PBEsol predicts that tetragonal diindium pentatelluride (I4/m) (biaxial ε_∥ = -3%, (001) plane) (remark: doubtful) has an average ε_∞ of 19.27 and a long-wavelength refractive index n_∞ averaged over polarisation directions of 4.390.
r2SCAN predicts that cubic Ca4H5F3 (P-43m) has a density of 2.303 g/cc, a ⟨d_NN⟩ of 2.350 Å, a lattice parameter a of 5.432 Å, an average distance between F and its 4 nearest neighbours of 2.350 Å and an average distance between H and its 4 nearest neighbours of 2.354 Å.
r2SCAN gives tetragonal CuHg2AlSe4 (I-4) a lowest optical-branch frequency at the BZ center (negative for an imaginary mode) of 29.20 cm⁻¹.
r2SCAN gives SnGe3Si6 (Imm2) a lowest optical-branch frequency at the BZ center (negative for an imaginary mode) of 58.77 cm⁻¹.
PET-MAD-S 1.6 (machine-learned potential) predicts that Zn4SSe3 (R3m) has an average κ_L at 300 K of 15.80 W/m-K, a basal-plane (⊥ c) lattice thermal conductivity at T = 300 K of 16.69 W/m-K and a Tr(κ_L)/3 at 300 K with zero isotopic mass variance of 16.58 W/m-K.
PBEsol predicts that rhombohedral RbMgAs3O6 (R3) has a mean atomic volume of 18.5 Å³/atom.
HSE12s predicts that orthorhombic Ru3PtAl4 (Pmmm) has an average DOS within approximately ±0.2 eV of the Fermi level of 0.222 states/eV per atom.
optPBE-vdW predicts that Ti2SiSn (I-4m2) has a lowest optical-branch frequency at the BZ center (negative for an imaginary mode) of 117.3 cm⁻¹.
LDA gives monoclinic SnGeSeTe (P21/m) (uniaxial strain ε = +2% along [010]) a lowest optical-branch frequency at the BZ center (negative for an imaginary mode) of 31.76 cm⁻¹.
Experiment gives unstrained Fe3Ge (Pm-3m) an ordered moment of 2.2 μB (for Fe, magnetization and Mossbauer spectroscopy). mBEEF predicts that Fe3Ge (Pm-3m) (+1.6% biaxial strain in the (001) plane, other dimensions held) has an average DOS within approximately ±0.2 eV of the Fermi level of 0.443 states/eV per atom, an average Fermi velocity of 4.864 10⁵ m/s, a spin polarisation near the Fermi level of 8.38 %, a largest local spin magnetic moment μ_spin of 2.652 μB, an E_strained − E_unstrained of 5.253 meV/atom and a mean biaxial stress (tension positive) of 4.162 GPa.
r2SCAN gives Au3Ag (Pmm2) (at 3 GPa) a lowest optical-branch frequency at the BZ center (negative for an imaginary mode) of 47.64 cm⁻¹.
PBEsol gives orthorhombic In3GaP3As (Amm2) (biaxial ε_∥ = +3%, (001) plane) a mean atomic volume of 25.3 Å³/atom.
PET-OMat-S+D3(BJ) (machine-learned potential) gives rhombohedral Ba2STe (R3m) a mean atomic volume of 37.3 Å³/atom.
When unstrained AlB2 (hexagonal AlB2-type, P6/mmm) is measured, the highest zone-centre phonon is 980 cm⁻¹ (Raman scattering). MACE-MPA-0 (machine-learned potential) gives hexagonal aluminum diboride (P6/mmm) (uniaxial strain ε = -0.5% along [0001]) (remark: without LO-TO splitting) a highest Γ-point phonon frequency of 635 cm⁻¹.
r2SCAN gives HfV2C2 (R-3m) a lattice parameter a of 3.050 Å, a cell length c of 21.56 Å, a density of 8.728 g/cc and a ⟨d_NN⟩ of 2.085 Å.
r2SCAN predicts that CdZnTe2 (P-4m2) has a lowest optical-branch frequency at the BZ center (negative for an imaginary mode) of 32.67 cm⁻¹.
HISS gives AuRhS2 (R-3m) a mean atomic volume of 18.8 Å³/atom.
PBEsol gives tetragonal Pt4S3O (I-42m) a bulk elastic modulus of 156 GPa.
PET-MAD-S 1.6 (machine-learned potential) predicts that Sc3ZnIn2 (P4/mmm) has a mean atomic volume of 21.1 Å³/atom.
HSE06 predicts that monoclinic VMo2 (C2/m) (remark: without LO-TO splitting) has a highest Γ-point phonon frequency of 300 cm⁻¹.
PBEsol predicts that TiCoMo (Imma) (remark: without LO-TO splitting) has a highest Γ-point phonon frequency of 352 cm⁻¹.
MVS gives triclinic Zn2Si2P2SbAs (P1) a direction-averaged hole mass m_h (harmonic mean) of 0.246 mₑ.
LDA gives tetragonal sodium hydrosulfide (I4/m) (biaxial ε_∥ = +1.2%, (001) plane) a computed electronic band gap of 2.68 eV.
PET-OMat-S (machine-learned potential) predicts that δ-Ni2Al3 (P-3m1) has a mean atomic volume of 13.8 Å³/atom.